DFT results

[r²SCAN] UPtGe (Pnma): rigidity modulus = 52 GPa, E-modulus = 137 GPa
[r²SCAN+rVV10] Sc3SbTe2 (C2/m): rigidity modulus = 38 GPa, E-modulus = 97 GPa
[r²SCAN+rVV10] KFeP (potassium iron phosphide) (P4/nmm): rigidity modulus = 25 GPa, E-modulus = 60 GPa
[r²SCAN+U] MgNiGe2O6 (C2/c): rigidity modulus = 71 GPa, E-modulus = 182 GPa
[r²SCAN] Zn2SnSiN4 (Pmn21): rigidity modulus = 93 GPa, E-modulus = 237 GPa
[r²SCAN] Ge2Te3 (C2/m): rigidity modulus = 5 GPa, E-modulus = 12 GPa
[r²SCAN] TaRu2Pt intermetallic (P4/mmm): rigidity modulus = 175 GPa, E-modulus = 440 GPa
[r²SCAN] wurtzite GaP: rigidity modulus = 57 GPa, E-modulus = 141 GPa [measured: GaP (F-43m): shear modulus 56.5 GPa, Young's modulus 142 GPa]
[r²SCAN+rVV10] RbSbTe2 (R-3m): rigidity modulus = 17 GPa, E-modulus = 44 GPa
[r²SCAN+rVV10] Bi4B6O15 (C2/c): rigidity modulus = 69 GPa, E-modulus = 178 GPa
[r²SCAN+rVV10] Ba9In4 intermetallic (I4/m): rigidity modulus = 7 GPa, E-modulus = 18 GPa
[r²SCAN] Ti2Ge3 (Cmce): rigidity modulus = 60 GPa, E-modulus = 153 GPa
[r²SCAN] BaCa2O3 (barium calcium oxide) (P-3m1): rigidity modulus = 58 GPa, E-modulus = 146 GPa
[r²SCAN] ScCoAl intermetallic (Cmcm): rigidity modulus = 59 GPa, E-modulus = 151 GPa
[r²SCAN] CdIn4P4S (R3m): rigidity modulus = 30 GPa, E-modulus = 79 GPa
[r²SCAN] Zr2Ru3Si4 (zirconium ruthenium silicide) (C2/c): rigidity modulus = 110 GPa, E-modulus = 281 GPa
[r²SCAN+rVV10] Pm4HgSe3 (promethium mercury selenide) (I4/mmm): rigidity modulus = 41 GPa, E-modulus = 104 GPa
[r²SCAN] Zr3Mn2Ga6 intermetallic (Pmmn): rigidity modulus = 73 GPa, E-modulus = 177 GPa
[r²SCAN] Ti4SiN3 (P63/mmc): rigidity modulus = 151 GPa, E-modulus = 371 GPa
[r²SCAN] Mg3Ir3Si8 (magnesium iridium silicide) (F-43m): rigidity modulus = 61 GPa, E-modulus = 161 GPa
[r²SCAN] HoRh3B2 (P6/mmm): rigidity modulus = 116 GPa, E-modulus = 297 GPa
[LDA] CdTi3N2 (cadmium titanium nitride) (P63/mmc): rigidity modulus = 111 GPa, E-modulus = 277 GPa
[r²SCAN+rVV10] YSc2O4 (yttrium scandium oxide) (Cmmm): rigidity modulus = 85 GPa, E-modulus = 209 GPa
[r²SCAN] C40 TiSi2 (P6222): rigidity modulus = 129 GPa, E-modulus = 301 GPa [measured: TiSi2 (Fddd): shear modulus 116.9 GPa (single crystal, Hill average of Nakamura's measured elastic constants), Young's modulus 258.9 GPa (293 K)]